When Cu2InGaO4 in P-3m1 is calculated with PBEsol, the formation energy per atom is -1.22 eV/atom.
As measured, Ni2Si (P63/mmc) has a volume of 10.51 Å³/atom (diffraction). When the nickel silicide Ni₂Si in #189 is calculated with MACE-MPA-0 (machine-learned potential), the V/N is 11.0 Å³/atom.
We ran vdW-DF-cx on TiMnO₂Br₂ in #25 and found that its formation energy per atom is -2.05 eV/atom.
When rhombohedral Sb in R-3m (-2% uniaxial strain along [11-20]) is calculated with PBE, the minimum optical phonon frequency ω_min at the Γ point (imaginary modes negative) is 104.9 1/cm.
Experiment gives InSb (F-43m) a formation enthalpy of -30.5 kJ/mol (298.15 K). When wurtzite InSb is calculated with PBEsol, the formation energy per atom is -0.07 eV/atom.
We ran SevenNet-0 (machine-learned potential) on the magnesium manganese aluminum telluride Mg₂Mn₃AlTe₈ in #166 and found that its polycrystalline shear modulus in the Voigt-Reuss-Hill approximation is 4.55 GPa, its Hill-averaged Young's modulus is 13.08 GPa, its elastic tensor component C11 is 43.92 GPa, its elastic tensor component C12 is 32.08 GPa, its elastic tensor component C13 is 27.84 GPa and its elastic tensor component C33 is 49.74 GPa.
We ran PBEsol on a sheet of Sn2S3Se (+6% uniaxial strain along a shortest lattice vector) and found that its CBM depth below vacuum is 5.61 eV.
In experiments on SbI3Cl8 (P-1), the volume is 31.29 Å³/atom (diffraction). We ran MACE-MPA-0+D3(BJ) (machine-learned potential) on SbI₃Cl₈ in #2 and found that its V/N is 32.9 Å³/atom.